Calculations on BaO$_{2}$Pb (C2/c) with r2SCAN meta-GGA yield an E$_{form}$ of -2.04 eV per atom.
Experimentally, H2Ti (I4/mmm) has a formation enthalpy of -144 kJ/mol, or -0.499 eV per atom (the most negative of five values that differ by 15%). Calculations on tetragonal H$_{2}$Ti with r2SCAN meta-GGA yield an E$_{form}$ of -0.55 eV per atom.
Calculations on Cu2BeF6 (P21/c) with r2SCAN+rVV10 yield an E$_{form}$ of -2.34 eV per atom.
With r2SCAN meta-GGA, we obtain for CoGa$_{2}$Li (Fm$\bar{3}$m) an E$_{form}$ of -0.22 eV per atom.
Calculations on BaSb$_{8}$Zn (P4/nmm) with GGA-PBEsol yield an E$_{form}$ of -0.21 eV per atom.
Calculations on K$_{4}$Nb$_{3}$O$_{12}$Sb (R$\bar{3}$m) with r2SCAN meta-GGA yield an E$_{form}$ of -2.52 eV per atom.
With r2SCAN meta-GGA, we obtain for Ti5GaSb2 (I4/mcm) an E$_{form}$ of -0.61 eV per atom.
Calculations on O$_{3}$PoRa (R3m) with r2SCAN+rVV10 yield an E$_{form}$ of -1.99 eV per atom.
Calculations on ClI$_{2}$In (Cmcm) with r2SCAN+rVV10 yield an E$_{form}$ of -0.78 eV per atom.
With r2SCAN meta-GGA, we obtain for CdMg$_{5}$O$_{12}$Te$_{2}$ (P1) an E$_{form}$ of -2.15 eV per atom.
With r2SCAN meta-GGA, we obtain for Hg$_{2}$LiMg$_{2}$ (P4/mbm) an E$_{form}$ of -0.23 eV per atom.
With r2SCAN meta-GGA, we obtain for F$_{5}$Rb$_{2}$Sb (Cmcm) an E$_{form}$ of -2.83 eV per atom.
Calculations on C$_{3}$Nd$_{2}$Th (P$\bar{3}$m1) with r2SCAN meta-GGA yield an E$_{form}$ of -0.04 eV per atom.
Calculations on Ba$_{5}$S$_{15}$Ta$_{4}$ (C2/m) with r2SCAN+rVV10 yield an E$_{form}$ of -1.77 eV per atom.
With r2SCAN meta-GGA, we obtain for LiPZn (P4/nmm) an E$_{form}$ of -0.56 eV per atom.
Calculations on C$_{2}$CsLaN$_{4}$ (C2) with r2SCAN meta-GGA yield an E$_{form}$ of -0.80 eV per atom.
In the lab, STl (I4/mcm) shows a formation enthalpy of -52.72 kJ/mol (298 K). Calculations on tetragonal STl (I4/mcm) with r2SCAN meta-GGA yield an E$_{form}$ of -0.33 eV per atom.
With r2SCAN meta-GGA, we obtain for AsTl (P2$_{1}$/m) an E$_{form}$ of -0.01 eV per atom.
With r2SCAN meta-GGA, we obtain for Li2Si3B2O10 (C2) an E$_{form}$ of -2.80 eV per atom.
Calculations on InK$_{2}$Pd$_{2}$ (P4/nmm) with r2SCAN meta-GGA yield an E$_{form}$ of -0.26 eV per atom.
With r2SCAN meta-GGA, we obtain for CaAg10P2 (I4/mmm) an E$_{form}$ of -0.18 eV per atom.
With r2SCAN+rVV10, we obtain for Cl$_{6}$TaTl (R$\bar{3}$) an E$_{form}$ of -1.59 eV per atom.
Experimentally, Na3O4V (phase not stated) has a formation enthalpy of -420 kcal/mol (298 K). Calculations on Na$_{3}$O$_{4}$V (P$\bar{4}$3m) with r2SCAN meta-GGA yield an E$_{form}$ of -2.30 eV per atom.
In experiments on CoTe2 (Pnnm), the formation enthalpy is -19.5 kcal/mol (measured at 603-723 K, corrected to 298 K with estimated heat capacity change, emf cell). With GGA-PBEsol, we obtain for CoTe2 (Pnnm) an E$_{form}$ of -0.23 eV per atom.